Calculated properties

We ran DFT (PBEsol) on a neutral In-site vacancy (V_In) in Cu2InAlO4 [P-3m1, #164] (32-atom supercell, referenced to the pure elements) and found that its energy of formation is 5.19 eV.

We ran DFT-LDA on a (110) slab of Na2LiGaAs2 [Cmce, #64] (13.9 Å thin film) and found that its EA is 3.53 eV.

We ran DFT (PBEsol) on a neutral Rb-site vacancy (V_Rb) in B1 RbBr (32-atom supercell) and found that its maximum local spin moment is 0.107 μ_B.

When rock salt ScP is calculated with DFT (PBE), the atomic volume is 18.7 Å³/atom. Experimentally, it has a volume of 18.74 Å³/atom (diffraction).

When a (010) slab of InGa2Sb3 [Cm, #8] (13.5 Å thin film) is calculated with DFT (PBE), the valence band maximum below the vacuum level is 4.48 eV.

We ran DFT (PBEsol) on ordered NiP0.5As0.5 [P-6m2, #187] and found that its atomic volume is 13.0 Å³/atom.

When B1 CsBr is calculated with DFT (PBEsol), the a-axis lattice constant is 7.201 Å, the mass density is 3.785 g cm⁻³, the average distance from each atom to its closest neighbor is 3.601 Å and the mean Br–neighbor distance (6 nearest neighbors) is 3.601 Å. In the lab, it shows a = 7.23 Å (β, rock-salt). In the lab, CsBr (CsCl type, Pm-3m) shows a density of 4.44 g/cm³ (293 K).

When CdMg4ZnSe6 [P3m1, #156] is calculated with SevenNet-0 (machine-learned potential), the elastic stiffness constant C44 is 16.00 GPa, the Γ-point frequency of the computational cell's topmost phonon branch is 285.3 1/cm and the ΔH_mix relative to CdZn5Se6 (P3m1) and CdMg5Se6 (P3m1) is 5.247 meV atom⁻¹.

When a (100) slab of bronze-phase TiO2 (17.3 Å thin film) is calculated with hybrid DFT (HSE06), the calculated electronic band gap is 4.40 eV. In the lab, TiO2 (TiO2 (B), C2/m) shows a band gap of 3.0 eV (n-type).

We ran DFT-LDA on a neutral B-site vacancy (V_B) in α-MoB2 (24-atom supercell) and found that its DOS within ~0.4 eV of EF is 0.464 states/eV per atom.

We ran PET-OMAD-S (machine-learned potential) on Hf6C5 [C2/m, #12] and found that its lowest optical phonon frequency at Γ (imaginary shown as negative) is 134.3 1/cm.

When a sheet of InGaSe2 [R3m] (1 layer) is calculated with PBE0@PBE (remark: doubtful), the EA is 3.86 eV.

We ran r2SCAN+rVV10 on a neutral Mg-site vacancy (V_Mg) in MgCdSnSiO6 [R3, #146] (70-atom supercell) and found that its net spin magnetic moment per cell is 2 μ_B and its maximum local spin moment is 0.119 μ_B.

When Ta at the Zr position (Ta_Zr) in ZrTi2N3 [P-3m1, #164] (1 of 4 replaced) is calculated with DFT (PBE), the a-axis lattice constant is 3.081 Å, the c lattice constant is 7.544 Å, the mean distance between the dopant and its 6 nearest neighbours is 2.210 Å and the relative change in volume per atom is -1.078 %.

We ran PBE+U on a neutral Bi-site vacancy (V_Bi) (site 2 of 2) in ScBi2FeO6 [R3, #146] (30-atom supercell) (remark: not the ground state; doubtful: the cell may not be fully relaxed) and found that its calculated largest eigenvalue gap in the neighborhood of the Fermi level is 1.750 eV.

We ran PET-OMAD-S (machine-learned potential) on a (10-10) slab of NaHg2 [P6/mmm, #191] (17.9 Å thin film) and found that its E_surf is 0.58 J m-2.

When Sr2GaSbO6 [P4/mbm, #127] is calculated with DFT (PBE), the calculated largest eigenvalue gap in the neighborhood of the Fermi level is 0.890 eV and the calculated E_LUMO − E_HOMO is 0.890 eV. Measurements on Sr2GaSbO6 (I4/m) find a band gap of 3.52 eV (powder, 295 K, diffuse reflectance).

When a (001) slab of ScAu2 [I4/mmm, #139] (8.8 Å thin film) is calculated with WC, the workfunction is 4.46 eV.

When a neutral P-site vacancy (V_P) in cristobalite-type BPO4 (30-atom supercell, referenced to the pure elements) is calculated with vdW-DF-cx (remark: doubtful: it includes the strain energy of another functional's geometry), the energy of formation is 15.25 eV.

When neutral C in an interstitial position (C_i) in ordered Ca0.75Sr0.25 [Pm-3m, #221] (32-atom supercell, Sr-rich conditions) is calculated with SevenNet-0 (machine-learned potential), the energy of formation is 0.50 eV.

We ran DFT (PBE) on zinc blende SnC and found that its atomic volume is 16.6 Å³/atom.

When the (0001) surface of Ba3GaN3 [P63/m] (5.7 Å film) is calculated with vdW-DF-C09, the EA is 1.28 eV.

When a (0001) slab of Fe3Ni2 [R-3m, #166] (8.1 Å thin film) is calculated with DFT (PBEsol), the E_surf is 2.60 J m-2.

When Sn at the In position (Sn_In) in ordered In0.5Ga0.5N [P-4m2, #115] (biaxially strained by -0.5% in the ordered crystal's own (001) plane, 1 out of 8) is calculated with DFT (PBEsol) (remark: doubtful), the energy of substitution is 0.46 eV.

When a (100) slab of Ga2InPAs2 [I-4m2, #119] (4.0 Å thin film) is calculated with PBE+D3(BJ), the calculated electronic band gap is 1.26 eV.

We ran DFT-LDA on TiMoTe4 [C2/m, #12] and found that its DOS within ~0.4 eV of EF is 0.742 states/eV per atom.

We ran DFT (PBEsol) on a (11-20) slab of ordered Ga0.5Al0.5As [P3m1, #156] (4.0 Å thin film) and found that its E_surf is 0.60 J m-2.

When a (11-20) slab of EuGe2-type SrGe2 (6.2 Å thin film) is calculated with DFT (PBEsol), the E_surf is 0.71 J m-2.

We ran DFT (PBE) on ScGaN2 [R-3m] and found that its calculated largest eigenvalue gap in the neighborhood of the Fermi level is 1.460 eV and its calculated E_LUMO − E_HOMO is 1.460 eV.

When HfMoN2 [P-6m2, #187] is calculated with PET-OMat-S (machine-learned potential), the bulk modulus is 286 GPa.

When Si3Ge2C3 [Fmm2, #42] is calculated with PET-OMat-S (machine-learned potential), the ΔHf is 0.28 eV/atom.

We ran DFT (r2SCAN) on C substituting for B in Fe2AlB2 [Cmmm] (10% C) and found that its DOS within ~0.4 eV of EF is 0.220 states/eV per atom, its spin polarisation near the Fermi level is -5.36 %, its net spin magnetic moment per cell is 15.18 μ_B and its maximum local spin moment is 1.631 μ_B.